DFT results

Ge3 Sb2 Se3 Te3 (space group C2/m) by SevenNet-0 (machine-learned potential) => mean atomic volume 29 A^3/atom
Hf1 Se4 Sn1 (space group R-3m), under an applied pressure of 6 GPa by r2SCAN meta-GGA => mean atomic volume 21 A^3/atom
ordered Hf₀.₂₅Zr₀.₅Ti₀.₂₅O₂ (space group P-42m), +1.5% (001) biaxial strain by DFT (PBE) => mean atomic volume 11 A^3/atom
C1 N1 V8 (space group P4/mmm), under an applied pressure of 3 GPa by DFT (PBE) => mean atomic volume 12 A^3/atom
Na1 S1 Se1 V1 (space group P-6m2) by PET-OMAD-S+D3(BJ) (machine-learned potential) => mean atomic volume 16 A^3/atom
Al2 B1 Fe1 Ti3 (space group Fd-3m) by DFT (PBE) => mean atomic volume 14 A^3/atom
In1 Sb1 Se2 Te1 (space group R3m) by DFT-LDA => mean atomic volume 26 A^3/atom
ordered Hf₀.₂₅Zr₀.₇₅O₂ (space group P-4m2) by DFT (PBEsol) => mean atomic volume 11 A^3/atom
Ge1 O6 Ti2 (space group C222) by rigid-ion Morse (force field) => mean atomic volume 18 A^3/atom
Pb2AsTaO6 (space group Fm-3m) by PET-MAD-S 1.6 (machine-learned potential) => mean atomic volume 14 A^3/atom
Pb2AsTaS6 (space group C2/m) by SevenNet-l3i5 (machine-learned potential) => mean atomic volume 24 A^3/atom
PdTeSe (space group P21/c), +0.8% uniaxial strain along [001] by DFT (PBE) => mean atomic volume 23 A^3/atom
AlB2-type molybdenum diboride, -2% (0001) biaxial strain by BLYP => mean atomic volume 9 A^3/atom [experiment: unstrained MoB2 (P6/mmm): volume 8.14 Å³/atom (diffraction)]
C2 Cr3 N1 (space group P-62m) by AM05 (remark: doubtful) => mean atomic volume 8 A^3/atom
Ge4Si5C5 (space group Cm), -1.2% uniaxial strain along [100] by r2SCAN meta-GGA => mean atomic volume 14 A^3/atom
ordered Hg₀.₅Zn₀.₅Se₀.₅Te₀.₅ (space group R3m) by DFT (PBEsol) => mean atomic volume 28 A^3/atom